BaAlBO$_{4}$ (I$\bar{4}$, No. 82); HSE06; calculated least direct gap 6.38 eV
MgBeH$_{4}$ (C222$_{1}$, No. 20); r2SCANh; calculated least direct gap 6.25 eV; density 1.00 g/cm³
BaHgO2 (P63/mmc); HSE06; calculated least direct gap 4.25 eV
LiH$_{3}$F$_{3}$(PF$_{6}$) (R3, No. 146); HSE06; calculated least direct gap 9.97 eV
Li$_{4}$BiSe$_{2}$I$_{3}$ (R$\bar{3}$m, No. 166); HSE06; calculated least direct gap 1.78 eV
thallium indium disulfide (R$\bar{3}$m, No. 166); HSE06; calculated least direct gap 1.75 eV; vs experimental value: TlInS2 (layered, C2/c): smallest direct gap 2.58 eV (10 K, absorption and reflection spectroscopy)
NaLi$_{2}$Sb (Fm$\bar{3}$m, No. 225); HSE06; calculated least direct gap 2.41 eV
CaMg(TeO$_{3}$)$_{2}$ (R3, No. 146); PBE; calculated least direct gap 3.90 eV
CsCr5Te2Se6 (C2/m); PBE; calculated least direct gap 0.22 eV
aluminum phosphate (Cmcm, No. 63); HSE06; calculated least direct gap 7.42 eV
K$_{2}$PtAs$_{2}$ (Cmcm, No. 63); HSE06; calculated least direct gap 0.85 eV
ordered Hg$_{0.75}$Zn$_{0.25}$Te (I$\bar{4}$2m, No. 121); HSE06; calculated least direct gap 0.47 eV
Cs$_{2}$KLaF$_{6}$ (Fm$\bar{3}$m, No. 225); PBE; calculated least direct gap 6.10 eV
KLi$_{2}$NbO$_{4}$ (I$\bar{4}$2m, No. 121); r2SCANh; calculated least direct gap 6.78 eV; density 3.30 g/cm³; energy above competing phases 57 meV/atom
KSnF5 (P4/mmm); HSE06; calculated least direct gap 6.75 eV
KAlS$_{2}$ (C2/c, No. 15), no spin; PBE; calculated least direct gap 3.37 eV